Simulation summary

At the TASK level, HfZrGe2O8 (P-42m) shows a calculated lowest direct bandgap of 2.526 eV.
At the LDA level, Al7PAs4Sb2 (R3m) shows a calculated lowest direct bandgap of 0.457 eV.
According to BEEF-vdW, GaAlSe₃ (Cmc2₁) (+1% axial strain in the [001] direction) (remark: doubtful: it relaxed to a cell whose proportions differ from the given one's by over 8%) has a calculated lowest direct bandgap of 1.131 eV.
According to vdW-DF3-opt1, BaMoS4 (I41/a) has a calculated lowest direct bandgap of 1.202 eV.
In the lab, SrHfO3 (Pnma) shows a band gap of 6.1 eV (film, spectroscopic ellipsometry). According to HSE06, strontium hafnate (SrHfO₃) (Cmcm) (+2% [100] uniaxial strain, lateral dimensions fixed) has a calculated lowest direct bandgap of 4.905 eV, an E_strain of 2.561 meV atom⁻¹ and an applied uniaxial stress (σ > 0 for tension) of 2.153 GPa.
At the HSE06+D3(BJ) level, C₃Cl₃N₃ (C2/c) shows a calculated lowest direct bandgap of 5.470 eV.
According to AM05, Cd6S2SeTe3 (Cm) (-1% biaxial strain in the (001) plane) has a calculated lowest direct bandgap of 0.449 eV.
At the sX-LDA level, InSbS₂ (C2/m) (with the lattice vectors of InSbSe₂) shows a calculated lowest direct bandgap of 0.842 eV.
As measured, LaF3 (P-3c1) has a band gap of 9.7 eV. According to HSEsol, lanthanum fluoride (LaF₃) (P6₃/m) has a calculated lowest direct bandgap of 9.887 eV.
At the HISS level, silver bifluoride (AgHF₂) (P6₃/mmc) ((0001)-plane biaxial strain: +0.8%) shows a calculated lowest direct bandgap of 4.662 eV, an E_strain of 0.192 meV atom⁻¹ and a mean biaxial stress (tension positive) of 0.265 GPa.
According to HSE06, PbSn₂S₃ (P3̄m1) (with the lattice vectors of PbSn₂Se₃) has a calculated lowest direct bandgap of 0.521 eV.
At the HSE06+D3 level, C2H8Cl2N4O2Zn (P-1) shows a calculated lowest direct bandgap of 6.488 eV and a harmonic average of the effective mass of holes over crystal directions of 4.899 m0.
At the HSEsol level, Ti₂Fe₂Ir₂AlGa (P4̄m2) shows a calculated lowest direct bandgap of 1.440 eV.
According to HSE06, CuBiOTe (P4/nmm) has a calculated lowest direct bandgap of 0.755 eV.
At the HSE06+D3 level, C₈H₆S₂ (P2₁/c) (-1.5% axial strain in the [001] direction) shows a calculated lowest direct bandgap of 3.589 eV, a harmonic average of the effective mass of holes over crystal directions of 5.530 m0, an E_strain of 0.142 meV atom⁻¹ and an applied uniaxial stress (σ > 0 for tension) of -0.084 GPa.
According to HSE06, Cd₅Mg₃Se₆Te₂ (R3m) has a calculated lowest direct bandgap of 1.051 eV.
According to HSE06, HgScAlSe₂Te₂ (C2) has a calculated lowest direct bandgap of 1.964 eV.
At the OFR2 level, Pb₃Ge₃S₂Se₄ (P3̄m1) (remark: doubtful: the gap is so narrow that the bands may be crossed or inverted) shows a calculated lowest direct bandgap of 0.039 eV.
At the GGA-PBEsol level, Ba₄Hf₃S₁₀ (I4/mmm) (+3.6% [100]/[001] shear strain) shows a calculated lowest direct bandgap of 0.829 eV.
According to LAK, CuBiO₂ (P2₁/m) (-2.25% (001) biaxial strain, out-of-plane dimension fixed) has a calculated lowest direct bandgap of 1.384 eV.
According to PBE0, Y4C3 (I-43d) (at 4.5 GPa) has a calculated lowest direct bandgap of 1.570 eV.
At the HSE06 level, BaSrTl₂I₆ (R3) (+4.5% axial strain in the [0001] direction) shows a calculated lowest direct bandgap of 4.162 eV and a median optical transition energy E_med of 6.641 eV.
At the HSE06 level, CuAgAs₂O₄ (P1) shows a calculated lowest direct bandgap of 3.494 eV.
According to r²SCAN0, C5H4N2O3Se2 (P-1) has a calculated lowest direct bandgap of 4.218 eV.